DFT results

Ni4GaN [Cmmm], (010) surface by DFT-r2SCAN => r²SCAN adsorption energy E_ads of molecularly adsorbed H₂O -0.21 eV
Cs₂NdTbTe₄ [P2/m] by DFT-r2SCAN => volume 41 Å³/atom
Ba2AcAlO5 [I4/mcm], (101) surface by DFT-r2SCAN => surface energy γ 0.6 J m⁻²
LaBiGeO6 [P312] by r2SCAN+rVV10 => volume 14 Å³/atom
(100)-oriented MgCdSe₂ surface [P4̄m2], against: water by HSE06, as a correction to r2SCAN+rVV10 (remark: from the mean of two faces 0.3 eV apart) => IP (HSE06) 6.56 eV, E_vac − EC (HSE06) 3.97 eV
Ir2AlSi [P4/mmm] by DFT-r2SCAN => volumetric mass density 13.63 g/cm3, cohesive energy (E_coh) 6.34 eV/atom, N(EF) 0.211 per eV per atom
NiRuPt₄ [P3m1] by DFT-r2SCAN (remark: the magnetic order is undecided) => max. atomic moment 1.11 μB, saturation magnetization 0.00 T, magnitude of the spin polarization at the Fermi level 0.00 %, energetic preference for ferromagnetism over the lowest-lying alternative ordering -4 meV per magnetic atom
BiScO₃ [R3c] by DFT-r2SCAN => electronic dielectric permittivity εel (r2SCAN meta-GGA) 5.43
TaInAl₂ [I4/mmm] by DFT-r2SCAN => total magnetic moment per atom 0.0 μB per atom
LiMgInTe₃ [P1] by HSEsol => total magnetic moment per atom 0.0 μB per atom
Zr5Pd5Cu2Au8 [P2/c] by DFT-r2SCAN => formation energy -0.6 eV/atom
Ir3Be2Al [P-3m1], (10-12) surface by DFT-r2SCAN => surface energy γ 2.7 J m⁻²
Tl₂WO₆ [P2/c], element: O by r2SCAN+U => surface V_O formation energy 0.57 eV
Pb2HfO6 [P42/mnm], (100) surface by DFT-r2SCAN => surface energy γ 1.1 J m⁻²
ThZrBi [C2/m] by r2SCAN+rVV10 => total magnetic moment per atom 0.0 μB per atom
Ag₂Cd₂Be₂AlBS₈ [P4̄], palladium dopant on a silver site by the study of a defect (r2SCAN+rVV10, against HSE06's band edges) => energy of formation of the defect with the Fermi energy at the gap centre, in the growth limit that favours it 1.10 eV
In₂ThI₆ [P2₁/c] by DFT-HSE06 => calculated smallest direct gap 3.03 eV, calculated band gap with SOC 2.83 eV
Cd2Zn2Ta2O9 [P-3c1] by DFT-r2SCAN => modulus of rigidity (G) 49 GPa, Young's modulus 133 GPa
(001)-oriented Ru₃Al₂Si₂ surface [I4/mmm] by learned potential, on a structure that it relaxed and DFT didn't => H adsorption energy from a machine-learned potential (geometry optimized with that potential, not DFT) -0.46 eV, CO adsorption energy from a machine learning potential (structure relaxed with that potential, not DFT) -1.72 eV, machine-learning force field (MLFF) ΔE_ads(H) − ΔE_ads(CO) after MLFF relaxation with no DFT refinement 1.26 eV
Cu₄Pd₁₂Se₃S₄ [I4̄3m] by DFT-r2SCAN => volumetric mass density 8.69 g/cm3, energy above the lowest-energy combination of other phases 29 meV atom⁻¹, cohesive energy (E_coh) 3.94 eV/atom, N(EF) 0.34 per eV per atom
Y12Hf15N28 [R3m] by DFT-r2SCAN => modulus of rigidity (G) 159 GPa, Young's modulus 385 GPa
Li₂MgNi [F4̄3m] by DFT-r2SCAN => volume 15 Å³/atom
Ti₃Te₂O₁₂ [P321] by DFT-r2SCAN => compression modulus 70 GPa
GdBeBO₄ [P1] by DFT-HSE06 => calculated band gap Eg 7.0 eV
CrVO4-type InPO₄ by HSEsol => volume 12 Å³/atom [expt.: volume 11.75 Å³/atom (diffraction)]
Ti₄Sb₂Se₃S₈ [P3] by r2SCAN+rVV10 => modulus of rigidity (G) 13 GPa, Young's modulus 34 GPa
As4O6 [Cmcm] by DFT-HSE06 => calculated smallest direct gap 5.28 eV [expt.: As4O6 (monoclinic, P21/c): band gap 4.0 eV]
(112)-oriented Ga₂SeS surface [C2/c] by DFT-r2SCAN => surface energy γ 0.2 J m⁻²
Ba₂Sr₂O(O₂)₃ [P4/m] by DFT-HSE06 => calculated band gap Eg 4.2 eV
AgZn₂AlTe₄ [I4̄2m] by HSEsol => calculated smallest direct gap 2.03 eV, calculated band gap with SOC 1.77 eV, volumetric mass density 5.58 g/cm3, energy above the lowest-energy combination of other phases 4 meV atom⁻¹
Ni₂Cu₇Be₈Sn [P4/nmm] by r2SCAN, for its lowest face => surface energy 0.37 J m⁻², Φ 4.75 eV
HfSn2O6 [P42/mnm] by DFT-HSE06 => volume 12 Å³/atom